Calculated properties

| Crystal | Space group | System | Method | Remark | Result | observed |
|---|---|---|---|---|---|---|
| InNaO | P4/mmm, no. 123 | biaxially strained by +1% in the (001) plane | PBE | - | DOS within ~0.2 eV of E_F 0.215 states/eV per atom; Fermi velocity averaged over the Fermi surface 5.847 10⁵ m/s | - |
| La2O2Se | P-3m1, no. 164 | ε_[0001] = +1%, uniaxial | PBEsol | - | strain averaged over the two transverse directions -0.277 % | - |
| MnO6Ti2Zn | R3, no. 146 | - | PBEsol | - | maximum local spin moment 4.210 μ_B | - |
| HgO2Pt | R-3m, no. 166 | - | PBE | - | atomic volume 15.5 Å³ per atom | - |
| AlB3N4 | Imm2, no. 44 | under an applied pressure of 6 GPa | r²SCAN+D3(BJ) | - | longest center-to-vertex distance in the Al coordination polyhedron 1.683 Å; relative volume change -10.93 % | - |
| Cd2Zn2S3Se | P3m1 | +3% biaxial strain in the (0001) plane, other dimensions held | HSE06@PBE | - | calculated band gap E_g 1.67 eV | - |
| cubic CaTiO3 | Pm-3m | - | PBE0 | - | calculated band gap E_g 4.15 eV | CaTiO3 (perovskite, Pnma): band gap = 3.56 eV |
| As2NiSn | R3m, no. 160 | ε_[11-20] = +2%, uniaxial | r²SCAN | - | DOS within ~0.2 eV of E_F 0.629 states/eV per atom; Fermi velocity averaged over the Fermi surface 5.212 10⁵ m/s | - |
| LaO6TiY2 | P3m1, no. 156 | - | MACE-MPA-0 (machine-learned potential) | - | lowest zone-center optical phonon frequency (negative if imaginary) -116.1 cm^-1 | - |
| Ag2Na | Fd-3m, no. 227 | - | LDA | - | atomic volume 19.2 Å³ per atom | volume = 20.72 Å³/atom (diffraction) |
| TaNbP2 | R-3m | - | MACE-MPA-0 (machine-learned potential) | - | atomic volume 15.0 Å³ per atom | - |
| Cd4S2SeTe | Cmmm | - | LAK | doubtful: it includes the strain energy of another functional's geometry | ΔE_f -0.55 eV/atom | - |